When CaRh<sub>2</sub>Ge<sub>2</sub> [I4/mmm] ((100) single crystal, transport along [010], fully diffuse surface scattering (p = 0)) is calculated with r2SCAN + a Boltzmann size-effect model (remark: not checked against measurements; its bulk resistivity comes from a calculation that missed its lab check), the 295 K resistivity of a square nanowire, 5 nm × 5 nm cross-section is 65.0 micro-ohm cm, the 295 K resistivity of a square nanowire, 10 nm × 10 nm cross-section is 40.6 micro-ohm cm and the 295 K resistivity of a square nanowire, 20 nm × 20 nm cross-section is 28.3 micro-ohm cm.
When a Cr dopant on a Cu site (CrCu) in copper dialuminide [I4/mcm] is calculated with RPBE on r2SCAN geometries, the Cr site moment, m(Cr) is 2.18 μ_B.
When atomic P adsorbed on Ru(10-15) is calculated with RPBE//rev-vdW-DF2 (remark: the same calculation in rev-vdW-DF2 missed its lab check), the reaction energy of formation from gaseous PH<sub>3</sub> and gaseous H<sub>2</sub> is -2.50 eV.
When a Si dangling bond (backed by two Si and one Ge, a model of the Pb1 centre) near the interface of SiO2 on Si0.75Ge0.25(001) strained to Si (1.0 Å into the Si0.75Ge0.25 from interface 1, total charge 0, reaction: Si• + H2 → Si-H + H) is calculated with DFT-r2SCAN (remark: one path at one site in one model; the same calculation in HSE06 missed its lab check), the initial-state energy, E<sub>IS</sub>, with the lone neutral dangling bond and H<sub>2</sub> in the gas phase as the energy zero is 0.11 eV, the transition-state energy relative to the isolated neutral dangling bond and gas-phase H<sub>2</sub> is 1.34 eV, the formation energy of the final state from the neutral dangling bond and gas-phase H<sub>2</sub> is 1.25 eV and the ΔE(∞), reactants and products each at infinite separation is 1.34 eV.
We ran PBE0-D3(BJ)//ωB97X-D3(BJ) on the reaction SO<sub>2</sub>F(g) + e⁻ → SO<sub>2</sub>⁺(g) + F(g) + 2e⁻ (remark: not checked against measurements) and found that its 0 K thermochemical limit for the reaction is 14.20 eV.
We ran rev-vdW-DF2 on HfCl<sub>4</sub> on an otherwise clean Mo(110) surface (non-dissociative adsorption, θ = 0.89 nm⁻²) and found that its shortest bond from adsorbate Hf to surface Mo is 2.73 Å.
We ran DFT-r2SCAN on interstitial P in cubic Y2O3 [Ia-3] and found that its phosphorus Bader net charge at a total defect charge of +5 is 3.87 e, its phosphorus Bader net charge at a total defect charge of +3 is 2.29 e, its phosphorus Bader net charge at a total defect charge of +1 is 0.80 e, its phosphorus Bader net charge at a total defect charge of -1 is -0.48 e and its phosphorus Bader net charge at a total defect charge of -3 is -1.75 e.
When one NH3 molecule in reduced-density amorphous SiO<sub>2</sub> (at one supercell's bottleneck, ringed by 9 Si and 9 O atoms and centred 2.26 Å from the nearest atom of the empty host, with a closest H–O contact of 2.16 Å) is calculated with transition-state theory on r2SCAN+rVV10 (remark: not checked against measurements; the glass is a bond-switching model; a lower path may be missing; uncertain by an order of magnitude or more; a real film may be far more permeable), the cell-specific log10 permeability (mol/(m s Pa), dilute gas, T = 200 °C) is -18.0, the cell-specific log10 permeability (mol/(m s Pa), dilute gas, T = 400 °C) is -17.0 and the cell-specific log10 permeability (mol/(m s Pa), dilute gas, T = 900 °C) is -15.9.
We ran PBE0-D3(BJ)/SMD//B3LYP-D4 on the aqueous cleavage of the Ga-Sb bond of Ga(OH)2(H2O)-SbH2 (a cluster model of GaSb) by acid hydrolysis with H3O⁺ (3 further explicit waters, etchant at 1 mol/L, hydrolysis) (remark: this method missed its lab check; includes the metal's uptake of water; the metal may hold too few waters) and found that its ΔG of the reactant complex vs. separated reactants (25 °C) is -19.6 kJ/mol, its Gibbs energy of the first transition state relative to the separated reactants (3 H transfers, 25 °C) is 68.4 kJ/mol, its Gibbs free energy of the intermediate (bond intact, no new ligand other than water on the metal) relative to the separated reactants at 25 °C is 31.0 kJ/mol, its Gibbs energy of the second transition state relative to the separated reactants (Ga-O forms and Ga-Sb breaks, 25 °C) is 49.3 kJ/mol and its ΔG of the product complex vs. separated reactants (25 °C) is 15.0 kJ/mol.
When the reaction La* + 3 F* + Al(CH3)3(g) → La vacancy + LaF2(CH3)(g) + AlF(CH3)2(g) at a top La atom (originally bonded to 9 F) on (0001)-oriented LaF<sub>3</sub> surface (lateral cell area of 1.33 nm²) is calculated with RPBE//r2SCAN+rVV10 (remark: r2SCAN+rVV10 missed its lab check on which materials etch), the net reaction energy per atom removed is 3.78 eV.
We ran PBE0-D3(BJ)//ωB97X-D3(BJ) on gaseous GaH2I (name: dihydridoiodogallium) (remark: not checked against measurements; probably a little low, as the bonds to iodine come out too short) and found that its EA_v is 0.45 eV and its E(neutral) − E(anion) at the anion's equilibrium geometry is 1.86 eV.
When CO on an otherwise clean Co(0001) surface (non-dissociative adsorption, θ = 1.19 nm⁻²) is calculated with RPBE, the shortest bond from adsorbate C to surface Co is 1.97 Å.
We ran r2SCAN with HSE06 band edges on an Ag interstitial (Ag<sub>i</sub>) in carbon [Fd-3m] (remark: a lower state may be missing; not converged with the cell's size; such peaks were too low in GaN) and found that its luminescence band maximum for radiative capture of an electron by the defect with charge +1 is 2.30 eV.
We ran RPBE//rev-vdW-DF2 on CH<sub>2</sub>CNH* dissociation to CHCNH* + H* at the (111) surface of rhodium (remark: not checked against measurements) and found that its reaction energy for separately adsorbed reactants and products is 0.17 eV.
We ran DFT-r2SCAN on hydrogen interstitial (H_i) in a-In-Ga-Zn-O with In:Ga:Zn = 4:2:3 (+1 charge state, hydroxyl O coordinated to In (2.13 Å), Zn (2.16 Å) and In (2.22 Å), H 2.22 Å from its second-nearest O) (remark: a learned potential made the glass; this method's wavenumbers just missed their lab check) and found that its harmonic O-H stretching frequency is 3580 cm-1, its oxygen–hydrogen bond length is 0.976 Å and its Bader charge on H is 0.62 e.
When interstitial hydrogen near the interface between amorphous Al<sub>2</sub>O<sub>3</sub> and the underlying amorphous SiO<sub>2</sub> (d = 5.1 Å from interface 1 into a-SiO<sub>2</sub>, bonding: 1 O (q = +1), 1 Si (q = -1)) is calculated with HISS (remark: one site in one model; its depth differs with its charge; the same calculation in HSE06 missed its lab check), the spacing of the (q/q−1) and (q+1/q) charge transition levels, U_eff = ε(q/q−1) − ε(q+1/q), at q = 0 is -2.53 eV.
When interstitial molecular H<sub>2</sub> in amorphous In-Ga-Zn-O with In:Ga:Zn of 5:1:3 (mean of sites neighboring voids, ε<sub>F</sub> at the CBM, chemical potential set by H<sub>2</sub> gas) is calculated with HISS (remark: a learned potential made the glass; not checked against measurements), the energy of formation at charge 0 with H<sub>2</sub> remaining intact is 0.26 eV.
We ran DFT-r2SCAN on a Ga atom (with a share of the trapped electrons; neighbours O at 1.81, 1.88 and 1.89 Å; nearest metal In at 2.58 Å; 2.74 Å from the defect) at interstitial H (charge -1; as a hydroxyl; nearest metals Ga at 2.6 Å, Ga at 2.6 Å, Ga at 2.7 Å, Ga at 2.8 Å and Ga at 2.8 Å) in amorphous indium gallium oxide with an atomic In:Ga ratio of 1:5 (remark: such values missed their lab check; a learned potential made the glass; metals trap two of the electrons, and in HSE06 such forms are almost never as stable as charge +1; includes a lasting rearrangement of the glass) and found that its ⁷¹Ga quadrupole coupling C_Q (eQV_zz/h) is -22.3 MHz and its electric-field-gradient (EFG) asymmetry η is 0.61.
We ran DFT-r2SCAN on an In atom (neighbours O at 2.12, 2.15, 2.17, 2.25 and 2.43 Å; H at 1.91 Å; nearest metal Zn at 3.01 Å; 1.91 Å from the defect) at an O vacancy holding two H (charge 0; as two H on metals; the missing O was bonded to 2 In and 1 Ga; nearest metals Ga at 1.7 Å, In at 2.0 Å, In at 2.4 Å, Ga at 3.3 Å and Zn at 3.8 Å) in low-density non-crystalline InGaZnO<sub>4</sub> (mass density 4.75 g/cm³) (remark: not checked against measurements; a learned potential made the glass; with the core hole its sign may differ) and found that its In 1s BE shift (initial state only) vs. mean In BE of the defect-free film is 0.05 eV and its initial-state ΔBE(In 1s) vs. the same atom without the defect is -0.17 eV.
When the reaction Si3H8(g) + H* → SiH3* + Si2H6(g) (exchange with a surface group; the molecule's Si atom gives one of its own H atoms to the leaving group, and takes the surface's) at a surface Si atom at a step's edge on H-terminated Si(001)-(2×1) stepped surface whose SB step edges are not rebonded (4.73 nm² slab cell) is calculated with r2SCAN+rVV10 (remark: not checked against measurements), the activation energy from the adsorbed state is 1.67 eV, the saddle-point energy relative to the separated reactants is 1.32 eV, the reverse activation energy from the adsorbed products is 1.65 eV and the maximum uphill energy along the full pathway through desorption, from any state to any later one is 1.67 eV.
When L12 MgAg<sub>3</sub> is calculated with DFT-PBEsol, the a-axis length is 4.079 Å. Measurements on MgAg3 (Pm-3m) find a = 4.109 Å (diffraction).
We ran DFT-r2SCAN on an O atom (bonded to 2 In and 1 Ga; 3.14 Å from the defect) at an O vacancy (charge +2; the missing O was bonded to 1 In, 1 Ga and 1 Zn; nearest metals Ga at 1.9 Å, In at 2.1 Å, Zn at 2.3 Å, Zn at 3.2 Å and Zn at 3.3 Å) in a-InGaZnO (In:Ga:Zn = 1:1:4) (remark: not checked against measurements; a learned potential made the glass; includes a lasting rearrangement of the glass; without the cell's charged background, about 0.2 eV higher per unit of positive charge; with the core hole its sign may differ) and found that its O 1s BE shift (initial state only) vs. mean O BE of the defect-free film is 0.25 eV and its initial-state ΔBE(O 1s) vs. the same atom without the defect is 0.26 eV.
We ran rev-vdW-DF2//r2SCAN+rVV10 on the etch step CF4(g) → CF3 (on 1 Cu) + F (on 2 Cu) (CF4 breaking its C-F bond) on bare Cu(100) surface (lateral cell area of 1.01 nm²) (remark: not checked against measurements) and found that its activation energy from the adsorbed state is 1.62 eV, its transition-state energy vs. reactants at infinite separation is 1.51 eV, its activation energy of the reverse reaction is 1.62 eV and its largest cumulative energy rise between any state and a later one on the reaction pathway is 1.62 eV.
We ran rev-vdW-DF2 on the WSe<sub>2</sub>/In<sub>2</sub>S<sub>3</sub> heterobilayer with polar α-In<sub>2</sub>Se<sub>3</sub>-type In<sub>2</sub>S<sub>3</sub> (30°-twisted 2×2-on-√3×√3 heterostructure, misfit strain in the polar layer, its tetrahedral side in contact, its dipole directed toward WSe<sub>2</sub>) (remark: not checked against measurements) and found that its VB edge position relative to E<sub>vac</sub> on the upper side is -5.325 eV and its E<sub>CBM</sub> − E<sub>vac</sub> (top side) is -4.304 eV.
We ran optB88-vdW//rev-vdW-DF2 on the reaction NH3* + I* → NH2* + HI* on Si-terminated ZrSi2(021) (axes c < a < b) (remark: the same calculation in rev-vdW-DF2 missed its lab check) and found that its reaction barrier referenced to the separately adsorbed reactants is 1.41 eV.
When the reaction SbClBr(g) + e⁻ → SbBr(g) + Cl⁻(g) is calculated with PBE0-D3(BJ)//ωB97X-D3(BJ) (remark: not checked against measurements), the 0 K thermochemical limit for the reaction is -0.30 eV.
We ran DFT-r2SCAN on an O vacancy near the interface of amorphous HfO2 on amorphous Al2O3 (1.9 Å into the amorphous Al2O3 from interface 1, total charge +1, reaction: H in the O vacancy → the vacancy + H on a nearby anion) (remark: one path at one site in one model; not checked against measurements) and found that its energy barrier from the initial state to the transition state is 3.41 eV, its reverse reaction barrier is 0.95 eV and its ΔE = E<sub>final</sub> − E<sub>initial</sub> is 2.46 eV.
We ran r2SCAN-D4//ωB97X-D3(BJ) on the gas-phase dissociative ionization e⁻ + IrCp(CNMe) → IrCp⁺ + CNMe + 2 e⁻ (CNMe: methyl isocyanide) (remark: not checked against measurements; a ground state's spin is unsure) and found that its 0 K thermochemical limit for the reaction is 9.83 eV.
When the reaction between surface-bound NH<sub>3</sub> and one iodine adatom to give NH<sub>2</sub> and HI, both adsorbed, on the N-terminated (10-11) face of epsilon-phase TaN is calculated with r2SCAN+rVV10//rev-vdW-DF2 (remark: not checked against measurements), the reaction energy for separately adsorbed reactants and products is 1.41 eV.
We ran DFT-r2SCAN on TiP-type hafnium phosphide [P6<sub>3</sub>/mmc] and found that its a-axis length is 3.665 Å and its lattice parameter c is 12.353 Å. Measurements on it find a = 3.65, c = 12.37 Å (hexagonal).
When the reaction Si-C + H2 → Si-H + H-C of one molecule with one Si-C bond in organosilicate glass (SiCOH) with 25% of its bridges as Si-CH<sub>2</sub>-Si (Si<sub>32</sub>C<sub>16</sub>O<sub>48</sub>H<sub>32</sub> model) (on average for 3 bonds taken as representative) is calculated with r2SCAN+rVV10 (remark: barely checked against measurements; the glass is a bond-switching model; probably about 0.2 eV too low, to judge by coupled cluster on molecules), the E<sub>TS</sub> (vs. free gas + empty glass) is 2.96 eV and the activation energy E<sub>a</sub> from the lowest-energy pre-reaction state at the bond is 3.04 eV.
When a threefold-coordinated Si atom (Si_3≡Si•) near the interface of Al<sub>2</sub>O<sub>3</sub>/SiO<sub>2</sub> on Si(001) (0.5 Å beneath the top (001) surface of Si in contact with SiO<sub>2</sub>, interface 1) is calculated with HISS (remark: one site in one model; the same calculation in HSE06 failed its lab check), the spacing of the (q/q−1) and (q+1/q) charge transition levels, U_eff = ε(q/q−1) − ε(q+1/q), at q = 0 is 1.22 eV.